Compound & Symmetry & Functional & Remark & Result & measured \\
\hline
ScMn6Ge4Sb2 & P6/mmm & r²SCAN & - & max. atomic moment 3.03 Bohr magnetons; net magnetization 0.00 T; modulus of the electron spin polarization P(EF) 0.0 %; FM stabilisation energy against the most favourable competing order -32 meV per magnetic atom & - \\
Ba2CuTeO6 & C2/m & r2SCAN+rVV10 & - & max. atomic moment 0.65 Bohr magnetons; net magnetization 0.00 T; FM stabilisation energy against the most favourable competing order -9 meV per magnetic atom & - \\
MgNi11H6 & P-3m1, No. 164 & GGA-PBE & - & max. atomic moment 0.14 Bohr magnetons; net magnetization 0.09 T; modulus of the electron spin polarization P(EF) 33 %; FM stabilisation energy against the most favourable competing order 1 meV per magnetic atom & - \\
Lu4Ag4O9 & Pm, No. 6 & r²SCAN & - & max. atomic moment 0.70 Bohr magnetons; net magnetization 0.00 T; FM stabilisation energy against the most favourable competing order -19 meV per magnetic atom & - \\
BaReO3 & Pm-3m, No. 221 & r²SCAN & - & max. atomic moment 1.18 Bohr magnetons; net magnetization 0.00 T; FM stabilisation energy against the most favourable competing order -406.1 meV per magnetic atom & - \\
CoBe2 & P6422, No. 181 & r²SCAN & - & max. atomic moment 0.35 Bohr magnetons; net magnetization 0.14 T; modulus of the electron spin polarization P(EF) 28 %; FM stabilisation energy against the most favourable competing order 6.5 meV per magnetic atom & - \\
NaCuNiF6 & P21, No. 4 & r2SCAN+U & - & max. atomic moment 1.61 Bohr magnetons; net magnetization 0.00 T; FM stabilisation energy against the most favourable competing order -146 meV per magnetic atom & - \\
MnNiRuSn & F-43m, No. 216 & r²SCAN & - & max. atomic moment 3.81 Bohr magnetons; net magnetization 1.01 T; modulus of the electron spin polarization P(EF) 88 %; FM stabilisation energy against the most favourable competing order 64 meV per magnetic atom & MnNiRuSn (alloy, L2_1-type with Ni/Ru disorder on 4c/4d, Fm-3m): saturation moment per atom 0.4425 μB (3 K, SQUID magnetisation) \\
KCr2F7 & Imma & r2SCAN+U & - & max. atomic moment 2.41 Bohr magnetons; net magnetization 0.00 T; FM stabilisation energy against the most favourable competing order -6 meV per magnetic atom & - \\
PrCo4B3 & P4/nbm & GGA-PBE & 4f moments left out & max. atomic moment 0.57 Bohr magnetons; net magnetization 0.00 T; modulus of the electron spin polarization P(EF) 0.0 %; FM stabilisation energy against the most favourable competing order -2 meV per magnetic atom & - \\
Cs2MnBr6 & Fm-3m, No. 225 & r2SCAN+U & - & max. atomic moment 3.58 Bohr magnetons; net magnetization 0.00 T; FM stabilisation energy against the most favourable competing order -3 meV per magnetic atom & - \\
Ba2CrO2(CO3) & P-421m, No. 113 & r2SCAN+U+rVV10 & - & max. atomic moment 2.92 Bohr magnetons; net magnetization 0.00 T; FM stabilisation energy against the most favourable competing order -105 meV per magnetic atom & - \\
CsCuPdF5 & Imma, No. 74 & r²SCAN & - & max. atomic moment 0.76 Bohr magnetons; net magnetization 0.00 T; FM stabilisation energy against the most favourable competing order -28 meV per magnetic atom & - \\
CeZn3Al6 & P-6m2, No. 187 & r²SCAN & - & max. atomic moment 0.90 Bohr magnetons; net magnetization 0.06 T; modulus of the electron spin polarization P(EF) 31 % & - \\
SrCaMnAlO5 & Cm, No. 8 & r2SCAN+U+rVV10 & - & max. atomic moment 3.23 Bohr magnetons; net magnetization 0.00 T; FM stabilisation energy against the most favourable competing order -9 meV per magnetic atom & - \\
NaNiFeF6 & R3, No. 146 & r2SCAN+U & - & max. atomic moment 4.07 Bohr magnetons; net magnetization 0.31 T; FM stabilisation energy against the most favourable competing order -85 meV per magnetic atom & - \\
EuRhO3 & Pnma, No. 62 & GGA-PBE & - & max. atomic moment 6.13 Bohr magnetons; net magnetization 1.15 T; modulus of the electron spin polarization P(EF) 100 %; FM stabilisation energy against the most favourable competing order 34 meV per magnetic atom & - \\
Mn2CoP2 & P42/nmc, No. 137 & r²SCAN & - & max. atomic moment 3.42 Bohr magnetons; net magnetization 0.00 T; modulus of the electron spin polarization P(EF) 0.0 %; FM stabilisation energy against the most favourable competing order -54 meV per magnetic atom & - \\
Sc2VSi2 & Immm, No. 71 & GGA-PBE & - & max. atomic moment 1.69 Bohr magnetons; net magnetization 0.32 T; modulus of the electron spin polarization P(EF) 25 %; FM stabilisation energy against the most favourable competing order 12 meV per magnetic atom & - \\
Ni2CrTiO6 & R3, No. 146 & r²SCAN & - & max. atomic moment 1.62 Bohr magnetons; net magnetization 0.24 T; FM stabilisation energy against the most favourable competing order -46 meV per magnetic atom & - \\
Mg2MnWO6 & P-1, No. 2 & r2SCAN+U & - & max. atomic moment 4.12 Bohr magnetons; net magnetization 0.00 T; FM stabilisation energy against the most favourable competing order -2 meV per magnetic atom & - \\
tetragonal SrCuO2 & - & HSE06+D3 & - & max. atomic moment 0.64 Bohr magnetons; net magnetization 0.00 T & - \\
KCr2F6 & I-4m2 & r2SCAN+U & - & max. atomic moment 3.10 Bohr magnetons; net magnetization 0.00 T; FM stabilisation energy against the most favourable competing order -13 meV per magnetic atom & - \\
Re5MnB2 & Amm2, No. 38 & r²SCAN & - & max. atomic moment 2.67 Bohr magnetons; net magnetization 0.00 T; modulus of the electron spin polarization P(EF) 0.0 %; FM stabilisation energy against the most favourable competing order -10 meV per magnetic atom & - \\